hexagonal NbSe2 (niobium diselenide) (P6_3/mmc), two-dimensional (2D) nanosheet, 4 layers by SCAN => work function 5.71 eV [observed: NbSe2 (P63/mmc): work function = 5.9 eV]
rhombohedral In2AlGaS6 (indium aluminum gallium sulfide) (R3) by PBEsol => density 4.404 g/cm³, mean distance to the nearest neighbour 2.418 Å, lattice constant a 6.328 Å, lattice constant c 16.92 Å, mean distance from Ga to its 6 nearest neighbours 2.488 Å, mean distance from Al to its 6 nearest neighbours 2.435 Å
BiSbBr6 (R3), sheet, 1 layer by LDA => calculated smallest direct gap 2.579 eV
Ti4Fe8SnC3 (Pm-3m) by LDA => formation energy 0.24 eV/atom
Pt (platinum), (111)-oriented slab, about 12 Å thick, with Cu for the outermost Pt by PBE => density of states within about 0.2 eV of the Fermi level 1.131 states/eV per atom
monoclinic HfZrTi2Si4Ge4 (P2) by PET-OMat-S (machine-learned potential) => volume 16.3 Å³/atom
monoclinic InSbSeTe2 (Pm) by PET-MAD-S 1.6+D3(BJ) (machine-learned potential) => volume 29.7 Å³/atom
cubic HgTe (mercuric telluride) (F-43m), (110) surface, 7.1 Å film by optB88-vdW => electron affinity 4.13 eV [observed: HgTe (F-43m): electron affinity = 5.5 eV]
γ-YDS, (010) surface, 10.8 Å film by PBE => ionization potential 6.37 eV
Al4P3As (R3m), (11-20) surface, 7.9 Å film by PBE+D3 => electron affinity 4.44 eV
trigonal TaWMoN3 (tantalum tungsten molybdenum nitride) (P3m1), vanadium substituting for W, 1 in 4 by PBEsol => density of states within about 0.4 eV of the Fermi level 0.452 states/eV per atom
stishovite (silicon dioxide) (P4_2/mnm), N substituting for O, under +1% of biaxial strain in the (001) plane, 3.12% N by PBEsol => lattice constant a 4.236 Å, lattice constant c 2.672 Å, mean distance from the doped site to its 3 nearest neighbours 1.807 Å, change in volume per atom 0.258 %